First-principles data

PBEsol run on S3 Se1 Si1 Sn2 in Cm finished: E_form = -0.49 eV atom⁻¹
rVV10 run on Ge1 O1 in Pmn2₁, two-dimensional structure, layer number N = 1 finished: E_form = -1.21 eV atom⁻¹
MACE-MPA-0 (machine-learned potential) run on Si5Ge3Sn2 in Cm finished: E_form = 0.06 eV atom⁻¹
BEEF-vdW run on Pd2In in C2/m (remark: doubtful: it includes the strain energy of another functional's geometry) finished: E_form = -0.48 eV atom⁻¹; vs lab value: Pd2In (Pnma): formation enthalpy = -181.2 kJ/mol (powder, 320 K, liquid-tin solution calorimetry)